DFT results

| Compound | Space group | Case | Theory | Remark | Result | expt. |
|---|---|---|---|---|---|---|
| chalcopyrite AgInTe2 | - | - | r2SCAN meta-GGA | doubtful | lattice thermal conductivity parallel to c (300 K) 2.461 W m⁻¹ K⁻¹ | thermal conductivity 0.015 W/(cm K), or 1.5 W/(m K) (chalcopyrite) |
| Ag2GeO3 | Cc | - | DFT (PBEsol) | - | m_e* 0.52 m_0 | - |
| Au2TiSe3 | Imm2 | - | optB88-vdW | - | mean atomic volume 25.0 A^3/atom | - |
| InGaAlBSb4 | I-4 | - | DFT (PBEsol) | - | theoretical direct gap E_g,dir 0.427 eV | - |
| Sc4Ga3N7 | R3m | - | HSE12s | - | theoretical direct gap E_g,dir 2.498 eV; hole conductivity effective mass (directional harmonic mean) 0.674 m_0 | - |
| Ba2Sr2AsSbI2 | P2/m | - | MACE-MPA-0 (machine-learned potential) | - | formation energy per atom -1.46 eV/atom | - |
| V6WO12 | R-3 | on the lattice of In6WO12 | PET-OMat-S (machine-learned potential) | without LO-TO splitting | top zone-centre optical mode 691 cm^-1 | - |
| K2TeO4 | I4/mmm | - | HSE06 hybrid DFT | - | m_e* 0.62 m_0 | - |
| K2LiI2Br | Immm | - | r2SCAN meta-GGA | - | density 3.161 g/cm^3; avg. NN distance r_NN 3.114 Å; lattice parameter along the a axis 4.495 Å; lattice constant b 6.928 Å; lattice parameter c 14.13 Å; Li-site bond length averaged over the 6 nearest neighbours 3.179 Å | - |
| Ag2AlGaS2Te2 | P1 | - | evGW@r2SCAN | - | theoretical bandgap 2.29 eV | - |
| CaScZn4 | Pmmm | - | TM | - | mean atomic volume 18.2 A^3/atom | - |
| BaTiP2O8 | P-3m1 | - | BEEF-vdW | - | lowest zone-centre optic mode frequency (negative when imaginary) -91.10 cm^-1 | - |
| MoAs2 | C2/m | - | DFT-LDA | without LO-TO splitting | top zone-centre optical mode 318 cm^-1 | - |
| Au2HPS4 | P1 | - | DFT (PBEsol) | - | lowest zone-centre optic mode frequency (negative when imaginary) 46.75 cm^-1; mean electronic dielectric constant ε_∞ 6.382; zero-frequency electronic refractive index (directional average) 2.526 | - |
| AlO | Immm | - | DFT (PBEsol) | without LO-TO splitting | top zone-centre optical mode 666 cm^-1 | - |
| V2Cr3 | I4/mmm | -1% biaxial strain in the (110) plane | DFT (PBEsol) | - | DOS near E_F (about ±0.2 eV) 0.626 states/eV per atom; total energy per atom referenced to zero strain 2.777 meV atom⁻¹; half-trace of the in-plane stress tensor (compression negative) -3.696 GPa | - |
| BeSnPAs | I212121 | - | r2SCAN meta-GGA | - | lattice parameter along the a axis 5.507 Å; lattice constant b 5.510 Å; lattice parameter c 11.09 Å; density 4.612 g/cm^3; avg. NN distance r_NN 2.305 Å | - |
| Si5CGe4 | I-4m2 | at 12 GPa | DFT-LDA | - | DOS near E_F (about ±0.2 eV) 0.076 states/eV per atom | - |
| BaRhAg2 | R3m | - | DFT (PBEsol) | - | formation energy per atom -0.04 eV/atom | - |
| Mo2IrRh | P4/mmm | +2.4% biaxial strain in the (001) plane | HSE06 hybrid DFT | - | theoretical bandgap 0.00 eV | - |
| AlHfTaO6 | P42nm | - | BLYP | doubtful: it includes the strain energy of another functional's geometry | formation energy per atom -3.28 eV/atom | - |
| Mg5TiAl2 | C222 | - | DFT-LDA | doubtful | mean atomic volume 19.2 A^3/atom | - |
| RbGeSbI6 | P312 | - | r2SCAN+SOC | - | theoretical direct gap E_g,dir 2.339 eV | - |
| LuTl2InCl6 | R3 | - | DFT (PBEsol) | - | hole conductivity effective mass (directional harmonic mean) 0.909 m_0; Hill shear modulus 3.92 GPa; VRH-averaged elastic modulus E 10.91 GPa; C11 29.71 GPa; C12 23.07 GPa | - |
| SrLi2PtPb | I4mm | - | r2SCAN+SOC | - | theoretical bandgap 0.00 eV | - |
| CdSc2SeTe3 | P1 | - | r2SCAN meta-GGA | without LO-TO splitting | top zone-centre optical mode 273 cm^-1 | - |
| Ta4Mo | I4/m | - | mBEEF | - | DOS near E_F (about ±0.2 eV) 1.066 states/eV per atom | - |
| Si7C | I-42m | - | HSE06 hybrid DFT | - | theoretical bandgap 0.98 eV | - |
| V3Pd6ZnCd2 | Cmmm | - | DFT (PBEsol) | - | total magnetic moment per atom 0.00 Bohr magnetons per atom | - |
| B2 LuZn | - | - | MS0 | - | mean atomic volume 20.5 A^3/atom | volume 21.27 Å³/atom (diffraction) |
| CaAlSi | Imma | - | DFT (PBEsol) | - | lattice parameter along the a axis 5.382 Å; lattice constant b 5.482 Å; lattice parameter c 7.709 Å; density 2.778 g/cm^3; avg. NN distance r_NN 2.859 Å | - |
| Ta2CO | P4/mmm | on the lattice of Zr2CO | r2SCAN-L | - | theoretical bandgap 0.00 eV | - |